DFT results

formula, space group, system, theory, remark, result, experiment
Na2SeS, P63mc, -, OFR2, -, mixing energy relative to NaSe and NaS in the P63/mmc structure 8.494 meV/atom, -
BaCuAlSi2, I-4m2, -0.8% uniaxial deformation along [001], DFT-PBEsol, -, minimum optical phonon frequency ω_min at the Γ point (imaginary modes negative) 42.66 cm-1, -
CaYIr2Ga, Imm2, sheared by +4.5% between the [001] and [100] axes, DFT-PBEsol, -, N(E) within ~0.2 eV of E_F 0.542 states/eV per atom; strain energy per atom 5.914 meV/atom; stress in shear 2.119 GPa, -
La2SeF2Cl2, R-3m, -, rVV10, -, reciprocal of the direction-averaged inverse hole effective mass 0.975 mₑ; Voigt–Reuss–Hill shear modulus 22.98 GPa; isotropic Young's modulus in the Voigt–Reuss–Hill (VRH) scheme 58.77 GPa; C11 126.7 GPa; C12 61.58 GPa, -
BeAg2SnTe4, I-42m, -, DFT-r2SCAN, -, ΔE_f -0.21 eV/atom, -
Cd3Sn3Bi2AsSb3, Cm, -, DFT-r2SCAN, -, ΔE_f -0.01 eV/atom, -
TiPtZn, P4mm, -, r2SCAN+rVV10, -, ΔE_f -0.65 eV/atom, -
AlB2-type MnB2, -, sheared by +3.38% between the [0001] and [11-20] axes, DFT-PBEsol, doubtful: the result may have an error that comes from the set-up or the analysis, maximum site-projected spin moment 2.118 Bohr magnetons, "unstrained MnB2 (P6/mmm): ordered moment = 2.6 μB (powder, for Mn, neutron diffraction)"
AgCu8, I4/mmm, biaxially strained by +0.8% in the (001) plane, DFT-HSE06, "doubtful: the k-mesh, or the interpolation on it, may be too coarse", N(E) within ~0.2 eV of E_F 0.233 states/eV per atom, -
ZrAu4Zn3, P4/mmm, -, PET-OMAD-S (machine-learned potential), -, minimum optical phonon frequency ω_min at the Γ point (imaginary modes negative) 28.29 cm-1, -
TiTa2Si6, C222, -, DFT (LDA), -, computed band gap E_g 0.00 eV, -
Sr4Zn, I4/mmm, -, DFT (LDA), -, computed band gap E_g 0.00 eV, -
Ba2AlTaO6, Fm-3m, -, DFT-PBEsol, -, compression modulus 176 GPa, -
CaCo2O6, P-31m, "uniaxial strain ∥ [11-20]: +2.25%, transverse dimensions constant", r2SCAN+rVV10, -, computed band gap E_g 0.00 eV, -
B20 PdAl, -, sheared by +2.25% between the [110] and [001] axes, DFT-r2SCAN, without LO-TO splitting, highest-frequency Γ mode without LO–TO splitting 344 cm-1, -
Cd2ZnSeTe2, I-4m2, -, DFT-r2SCAN, -, ΔE_f -0.62 eV/atom, -